Simulation summary

## CaAgRhH6 (F-43m), Na substituting for Ca, 1 in 8
PBEsol results
remark: doubtful: the moment doesn't fit the electron count, so bands are partly filled on this k-mesh
calculated widest gap near the Fermi level: 2.029 eV
calculated gap between filled and empty levels: 0.000 eV

## kieserite-type H2MnO5Se
revTPSS results
remark: not the ground state
calculated widest gap near the Fermi level: 1.406 eV
calculated gap between filled and empty levels: 1.406 eV

## HfGeO4 (hafnium germanate) (I41/a), arsenic substituting for oxygen, 1-in-16 replacement
DSH results
remark: doubtful
calculated widest gap near the Fermi level: 1.985 eV

## 3R-CuO2Sc, lutetium substituting for scandium, 1-in-7 replacement
HSE06 results
calculated widest gap near the Fermi level: 3.647 eV
calculated gap between filled and empty levels: 3.647 eV
measured: undoped CuO2Sc (3-layer polytype, R-3m): optical gap = 3.88 eV (powder, UV-vis absorption spectra)

## ordered Mg0.4Cd0.2Zn0.4Se (Imm2), antimony substituting for selenium (next to 3 Mg and 1 Zn), x_Sb = 10%
HSE06 results
remark: doubtful: a hybrid seldom loses a moment, so this one has probably kept a false state from its start
calculated widest gap near the Fermi level: 1.334 eV
calculated gap between filled and empty levels: 0.000 eV
net spin moment of the cell: 0.000 μB
largest spin moment on one atom: 0.000 μB

## MnNaO6Si2 (C2/c), neutral sodium vacancy, calculated in a cell of 40 atoms
HSE06 results
calculated widest gap near the Fermi level: 2.137 eV
calculated gap between filled and empty levels: 2.137 eV
net spin moment of the cell: 15 μB
largest spin moment on one atom: 3.495 μB

## LiZrCoGe (F-43m), neutral Co vacancy, 32-atom cell
r2SCANh results
calculated widest gap near the Fermi level: 0.734 eV
calculated gap between filled and empty levels: 0.000 eV
net spin moment of the cell: 1 μB
largest spin moment on one atom: 0.270 μB

## AgBr4H2Rb (I222), oxygen substituting for bromine, 1-in-16 replacement
HSE06 results
calculated widest gap near the Fermi level: 2.806 eV
calculated gap between filled and empty levels: 1.473 eV
net spin moment of the cell: 1 μB
largest spin moment on one atom: 0.330 μB

## CaIrO3-type magnesium metagermanate
HISS results
calculated widest gap near the Fermi level: 5.972 eV
calculated gap between filled and empty levels: 5.972 eV
measured: MgGeO3 (Pbca): optical gap = 5.68 eV (polycrystal, 295 K, diffuse reflectance)

## Na2Pb2S3 (P-1), In substituting for Pb, 1 in 10
HSE06 results
calculated widest gap near the Fermi level: 1.471 eV
calculated gap between filled and empty levels: 0.000 eV

## CaGe2O5 (Pbam), Nb substituting for Ge (6-fold site), 1 in 8
HSE06 results
calculated widest gap near the Fermi level: 2.958 eV
calculated gap between filled and empty levels: 1.496 eV
net spin moment of the cell: 1 μB
largest spin moment on one atom: 0.529 μB

## Na3POS3 (sodium trithiophosphate) (Cmc21), neutral oxygen interstitial, calculated in a cell of 32 atoms
GW (G₀W₀@r2SCAN) results
calculated widest gap near the Fermi level: 5.093 eV
calculated gap between filled and empty levels: 5.093 eV

## HfPt2S3Se3 (P3m1), neutral sulfur antisite on the platinum site (next to 6 S), calculated in a cell of 36 atoms
HSE12 results
calculated widest gap near the Fermi level: 0.761 eV
calculated gap between filled and empty levels: 0.761 eV

## O8SnV3 (P1), chromium substituting for vanadium (site 3 of 3), 1-in-9 replacement
r2SCAN+rVV10 results
remark: doubtful
calculated widest gap near the Fermi level: 0.638 eV

## PbRb2Te2 (Ibam), neutral lead vacancy, calculated in a cell of 30 atoms
r2SCAN results
calculated widest gap near the Fermi level: 1.469 eV
calculated gap between filled and empty levels: 0.201 eV

## MgCdZn4S6 (R3)
HISS results
calculated widest gap near the Fermi level: 3.812 eV
calculated gap between filled and empty levels: 3.812 eV

## Al6As5Sb (Pm)
r2SCAN results
calculated widest gap near the Fermi level: 1.282 eV
calculated gap between filled and empty levels: 1.282 eV

## ordered YSc1.5In0.5N3 (Pmm2), neutral scandium antisite on the yttrium site (site 2 of 2), calculated in a cell of 24 atoms
HSE06 results
calculated widest gap near the Fermi level: 1.511 eV
calculated gap between filled and empty levels: 1.511 eV

## hexagonal lanthanum phosphate, tin substituting for phosphorus, 1-in-6 replacement
DD-r2SCANH results
remark: doubtful: the run may have ended in a false, metastable or unconverged electronic or spin state
calculated widest gap near the Fermi level: 5.607 eV
calculated gap between filled and empty levels: 0.000 eV
measured: undoped LaPO4 (P21/c): band gap = 8.7 eV

## ordered Sc0.125In0.75Ga0.125N (C2/m)
PBEsol results
calculated widest gap near the Fermi level: 0.304 eV
calculated gap between filled and empty levels: 0.304 eV

## rhombohedral LaAlO3 (R-3c), Ta substituting for La, 1 in 8
PBE0 results
calculated widest gap near the Fermi level: 3.782 eV
calculated gap between filled and empty levels: 2.154 eV
net spin moment of the cell: 2 μB
largest spin moment on one atom: 1.398 μB
measured: undoped LaAlO3 (perovskite, R-3c): band gap = 5.6 eV

## BeN2OSr3 (P4/mmm), lithium substituting for beryllium, 1-in-4 replacement
HSE06 results
remark: doubtful: the run may have ended in a false, metastable or unconverged electronic or spin state
calculated widest gap near the Fermi level: 1.811 eV
net spin moment of the cell: 0.000 μB
largest spin moment on one atom: 0.000 μB

## ordered Sc0.125In0.375Al0.5N (C2), neutral scandium antisite on the indium site (site 2 of 2), calculated in a cell of 32 atoms
DD-r2SCANH results
calculated widest gap near the Fermi level: 3.877 eV
calculated gap between filled and empty levels: 3.877 eV

## SnS2, Sb substituting for S in a sheet, 1 in 24
HSEsol results
calculated widest gap near the Fermi level: 0.917 eV
calculated gap between filled and empty levels: 0.475 eV
net spin moment of the cell: 1 μB
largest spin moment on one atom: 0.234 μB

## B3N2P (C222)
vdW-DF-cx results
calculated widest gap near the Fermi level: 1.305 eV
calculated gap between filled and empty levels: 1.305 eV

## In2S4Te (I4/m), neutral sulfur vacancy, calculated in a cell of 28 atoms
HSE06 results
calculated widest gap near the Fermi level: 2.125 eV
calculated gap between filled and empty levels: 2.125 eV

## Na2ThAg2Se4 (C2/m)
HSE06 results
calculated widest gap near the Fermi level: 2.020 eV
calculated gap between filled and empty levels: 2.020 eV

## monoclinic Ba2BiO6Ta, vanadium substituting for bismuth, 1-in-4 replacement
PBEsol results
remark: doubtful
calculated widest gap near the Fermi level: 0.795 eV
measured: Ba2BiO6Ta (R-3): band gap = 3.2 eV (film, 40 nm, optical absorption)

## Br2Cl2Cs2Pt (Pmm2), neutral chlorine vacancy, calculated in a cell of 28 atoms
HSEsol results
calculated widest gap near the Fermi level: 2.142 eV
calculated gap between filled and empty levels: 2.142 eV
net spin moment of the cell: 1 μB
largest spin moment on one atom: 0.543 μB

## AgCs2F6Tl (Fm-3m)
r2SCAN results
calculated widest gap near the Fermi level: 1.926 eV
calculated gap between filled and empty levels: 1.023 eV

## N8Sc6SnZn (P-42m), hafnium substituting for scandium (site 2 of 3), 1-in-12 replacement
vdW-DF-cx results
calculated widest gap near the Fermi level: 1.307 eV
calculated gap between filled and empty levels: 0.000 eV

## Ba2OsH6 (Fm-3m)
SCAN results
calculated widest gap near the Fermi level: 2.262 eV
calculated gap between filled and empty levels: 2.262 eV